With DFT (LDA), we obtain for Hg1 Mg5 S2 Se2 Te2 in P1 a volume of 26.6 Å³ per atom.

With DFT-PBEsol, we obtain for Cu1 O1 Sc2 in R3m (+3% (0001) biaxial strain) a volume of 14.7 Å³ per atom.

Calculations on Al1 Ca1 Si1 in Imma with SG4 yield a volume of 19.0 Å³ per atom.

Calculations on Ba1 Ru2 Sb2 in I4/mmm with HISS yield a volume of 23.7 Å³ per atom.

Calculations on Cd5 Pb1 S4 Se2 in P3m1 with PET-OMAD-S+D3(BJ) (machine-learned potential) yield a volume of 26.5 Å³ per atom.

With DFT-r2SCAN, we obtain for magnesium orthogermanate (Mg2GeO4) in Imma (pressurized to 16 GPa) a volume of 9.4 Å³ per atom. Experimentally, Mg2GeO4 (Fd-3m) at ambient pressure has a volume of 10.01 Å³/atom (diffraction).

With HISS, we obtain for Cu1 La1 N1 in P4/nmm a volume of 17.3 Å³ per atom.

Calculations on Ag1 Cl6 Ir1 K2 in P-3m1 (under uniaxial strain of +1% in the [1-100] direction) with MACE-MPA-0 (machine-learned potential) yield a volume of 29.3 Å³ per atom.

With DFT-HSE06, we obtain for Ca1 Mn1 P2 Rh1 in I-4m2 a volume of 15.1 Å³ per atom.

With DFT-r2SCAN, we obtain for CdZnPb2As4 in I-4 a volume of 28.3 Å³ per atom.

Calculations on Mo1 Nb2 Ni3 Ti6 in Cmmm with HISS yield a volume of 15.0 Å³ per atom.

With PET-OMAD-S (machine-learned potential), we obtain for Cd2 Cs2 S1 Se2 in C2/m a volume of 32.5 Å³ per atom.